Calculated properties

formula	symmetry	case	theory	result	expt.
InGa<sub>2</sub>AlAs<sub>4</sub>	Pmm2	(100) biaxial strain, ε<sub>∥</sub> = +2.4%, ε<sub>⊥</sub> = 0	SOGGA	frequency of the lowest Γ-point optical mode (negative values denote imaginary frequencies) 52.24 cm^-1	-
CaIr<sub>2</sub>SiGe	I4mm	+2% (100) biaxial strain	r2SCAN meta-GGA	frequency of the lowest Γ-point optical mode (negative values denote imaginary frequencies) 118.2 cm^-1	-
HfZn3Ga3	R-3m	-	DFT (PBEsol)	frequency of the lowest Γ-point optical mode (negative values denote imaginary frequencies) 54.28 cm^-1; phonon-limited in-plane resistivity ρ<sub>ab</sub> at 300 K 18.41 micro-ohm cm; 300 K lattice-scattering resistivity along c 26.03 micro-ohm cm; λ 0.389; conduction-electron mean free path at 300 K 9.614 nm	-
Nb<sub>3</sub>Rh	Fm-3m	-	HSE06 hybrid DFT	frequency of the lowest Γ-point optical mode (negative values denote imaginary frequencies) 171.6 cm^-1	-
Mg<sub>3</sub>Zn<sub>4</sub>S<sub>5</sub>Se<sub>2</sub>	R3m	-	DFT (PBEsol)	frequency of the lowest Γ-point optical mode (negative values denote imaginary frequencies) 27.46 cm^-1	-
anticotunnite Li<sub>2</sub>O	-	uniaxial strain ∥ [010]: -0.5%	DFT (PBEsol)	frequency of the lowest Γ-point optical mode (negative values denote imaginary frequencies) 158.5 cm^-1; mean electronic dielectric constant ε<sub>∞</sub> 3.095; zero-frequency electronic refractive index (directional average) 1.759	unstrained Li2O (Fm-3m): electronic permittivity = 2.68 (infrared reflectivity), refractive index = 1.644 (at 589 nm, handbook value)
LaZn<sub>2</sub>P<sub>2</sub>	I4/mmm	-	DFT (PBEsol)	frequency of the lowest Γ-point optical mode (negative values denote imaginary frequencies) 90.59 cm^-1; phonon-limited in-plane resistivity ρ<sub>ab</sub> at 300 K 37.43 micro-ohm cm; 300 K lattice-scattering resistivity along c 29.34 micro-ohm cm; λ 0.370; conduction-electron mean free path at 300 K 6.686 nm	-
LaGa<sub>2</sub>Al<sub>4</sub>	Cmmm	-	DFT (PBEsol)	frequency of the lowest Γ-point optical mode (negative values denote imaginary frequencies) 94.55 cm^-1	-
Cd<sub>4</sub>ZnS<sub>2</sub>Se<sub>3</sub>	Imm2	-	Stillinger-Weber (force field)	frequency of the lowest Γ-point optical mode (negative values denote imaginary frequencies) 68.48 cm^-1	-
ScGeSbSe<sub>4</sub>	R3m	-	DFT-LDA	frequency of the lowest Γ-point optical mode (negative values denote imaginary frequencies) 44.21 cm^-1	-
TlInS	Cmcm	(001) biaxial strain, ε<sub>∥</sub> = -2.4%, ε<sub>⊥</sub> = 0	r2SCAN meta-GGA	frequency of the lowest Γ-point optical mode (negative values denote imaginary frequencies) 31.34 cm^-1	-
Rb<sub>2</sub>Pd<sub>3</sub>Se<sub>4</sub>	Fmmm	-	HSE06 hybrid DFT	frequency of the lowest Γ-point optical mode (negative values denote imaginary frequencies) 46.37 cm^-1	-